DFT results

PBEsol run on L12 PdCu3, using the AuCu3 cell parameters finished: polarization-averaged intraband plasma energy = 6.814 eV, product of resistivity and electron mean free path, averaged over directions = 8.189 10⁻¹⁶ Ω m², Poisson's ratio νH in the Hill approximation = 0.344, longitudinal wave velocity of the polycrystalline aggregate = 4.550 km/s, polycrystalline shear wave velocity = 2.219 km/s, θD from the mean sound velocity = 317.1 K [expt.: unstrained PdCu3 (disordered fcc (A1), Fm-3m): Debye temperature = 323 K (calorimetric)]
PBE run on AgSn2 (No. 166) finished: polarization-averaged intraband plasma energy = 8.894 eV, Drude plasma frequency for light polarized in the basal plane = 9.099 eV, Drude plasma energy ħω_p along the c axis = 8.471 eV, product of resistivity and electron mean free path, averaged over directions = 7.724 10⁻¹⁶ Ω m², product of resistivity and electron mean free path in the ab plane = 7.371 10⁻¹⁶ Ω m², (ρλ)_c = 8.543 10⁻¹⁶ Ω m²
PBE run on AuSn3 (No. 221) finished: polarization-averaged intraband plasma energy = 7.757 eV, product of resistivity and electron mean free path, averaged over directions = 9.749 10⁻¹⁶ Ω m², Poisson's ratio νH in the Hill approximation = 0.459
PBE run on InGaNSb (R3m) (remark: doubtful) finished: polarization-averaged intraband plasma energy = 2.861 eV, Drude plasma frequency for light polarized in the basal plane = 3.230 eV
PBE run on Nb2C (No. 164), at 6 GPa (remark: doubtful) finished: polarization-averaged intraband plasma energy = 3.116 eV, Drude plasma energy ħω_p along the c axis = 3.196 eV
WC run on L10 AuAg (No. 123) finished: polarization-averaged intraband plasma energy = 8.305 eV, Drude plasma frequency for light polarized in the basal plane = 8.402 eV, Drude plasma energy ħω_p along the c axis = 8.108 eV, product of resistivity and electron mean free path, averaged over directions = 9.370 10⁻¹⁶ Ω m², product of resistivity and electron mean free path in the ab plane = 8.983 10⁻¹⁶ Ω m², (ρλ)_c = 10.25 10⁻¹⁶ Ω m² [expt.: Au0.5Ag0.5 (alloy, Fm-3m): plasma energy = 9.02 eV (film, Drude term of a Drude plus two-critical-point model)]